Simulation summary

Q: What does GGA-PBE give for La2RuCuSb4 (P-4m2)?
A: The heat of formation is -0.6 eV atom⁻¹.

Q: What does GGA-PBE give for KSrAl7Ge (P4mm) (remark: doubtful)?
A: The DOS near EF (about ±0.2 eV) is 0.300 states/eV per atom.

Task: estimate the GGA-PBEsol result for Ta3Al3C5 (P63/mmc) (+0.5% [1-100] uniaxial strain).
Answer: theoretical band-gap energy 0.0 eV

Q: What does r2SCAN+rVV10 give for GeZnO2 (Pmc21) (remark: doubtful: it includes the strain energy of another functional's geometry)?
A: The heat of formation is -1.4 eV atom⁻¹.

Q: What does PET-MAD-S 1.6+D3(BJ) (machine-learned potential) give for GaAlP2 (P3m1) (remark: without LO-TO splitting)?
A: The top zone-centre optical mode is 442 cm^-1.

Q: What does WC give for Pt4GeSi3 (Pm) ((010) in-plane biaxial strain of +1%)?
A: The DOS near EF (about ±0.2 eV) is 0.239 states/eV per atom.

Task: estimate the GGA-PBEsol result for Mg3CdS4 (P-43m) ((111) in-plane biaxial strain of -1.5%).
Answer: min. optical phonon freq. at Γ (imag. as negative) 76.15 cm^-1, average high-frequency dielectric constant 4.572, directionally averaged long-wavelength refractive index 2.138 and extraordinary minus ordinary refractive index 0.011

Q: What does GGA-PBE give for wurtzite InP (P63mc)?
A: The elastic modulus C33 is 120.3 GPa and the elastic modulus C44 is 25.94 GPa.

Task: estimate the r²SCAN result for a sheet of TaTe2.
Answer: work function φ 5.0 eV

Task: estimate the r²SCAN result for PdHgPb4 (I422) (uniaxial [001] strain of +2%, laterally clamped).
Answer: DOS near EF (about ±0.2 eV) 0.399 states/eV per atom, strain energy per atom 2.499 meV atom⁻¹ and σ_uniaxial (tensile > 0) 1.546 GPa

Q: What does SevenNet-l3i5 (machine-learned potential) give for RbNaSe (F-43m)?
A: The heat of formation is -1.0 eV atom⁻¹.

Task: estimate the GGA-PBE result for TiAl (R-3m).
Answer: volume per atom 17 Å³/atom

Task: estimate the GGA-PBEsol result for Mg4PbSiO8 (F-43m) (+3% equibiaxial strain in (111), other strain components zero).
Answer: electron effective mass 0.22 m0

Q: What does LDA give for La2AlRuO6 (P4/mmm) (at 3 GPa)?
A: The volume per atom is 11 Å³/atom.

Task: estimate the GGA-PBEsol result for InGa2AlS6 (Cm).
Answer: density 3.982 g cm⁻³, average distance from each atom to its closest neighbor 2.359 Å, unit-cell parameter a 15.28 Å, b lattice parameter 3.683 Å, cell length c 7.168 Å and lattice angle β of the conventional cell 101.7 deg

Q: What does GGA-PBEsol give for Na2Li2OSe (R3m) (remark: doubtful)?
A: The direction-averaged hole mass mh (harmonic mean) is 0.656 m0.

Experimentally, LiNbO3 (R3c) has a band gap of 4.2 eV (trigonal, single crystal).
Q: What does GGA-PBEsol give for ferroelectric LiNbO3 (R3c) (starting from the monoclinic Cc structure)?
A: The theoretical band-gap energy is 3.5 eV.

As measured, GeO2 (P42/mnm) has a band gap of 4.6 eV (rutile, single crystal, spectroscopic ellipsometry).
Q: What does LDA give for rutile GeO2 (P42/mnm)?
A: The theoretical minimum direct band gap is 1.511 eV.

Q: What does PET-MAD-S 1.6 (machine-learned potential) give for Ag2ZnSnS4 (I-4)?
A: The heat of formation is -0.5 eV atom⁻¹.

Task: estimate the GGA-PBE result for AlPtCu2 (P2/m).
Answer: average distance from the Pt site to its 12 nearest neighbors 2.681 Å

Experiment gives GeS (Pnma) a smallest direct gap of 1.6 eV (single crystal, room-temperature absorption).
Task: estimate the rVV10 result for GeS (Fm-3m) (remark: doubtful: the gap is so narrow that the bands may be crossed or inverted).
Answer: theoretical minimum direct band gap 0.125 eV

Q: What does PBE+D3(BJ) give for BiVS4 (P-6m2) (+1.6% [11-20] uniaxial strain)?
A: The strain averaged over the two transverse directions is -0.686 %.

Task: estimate the Stillinger-Weber (force field) result for Cd4SeTe3 (Pm).
Answer: volume per atom 32 Å³/atom

Q: What does GGA-PBEsol give for a sheet of MoSSe (+1.2% biaxial strain in its plane)?
A: The theoretical minimum direct band gap is 1.559 eV.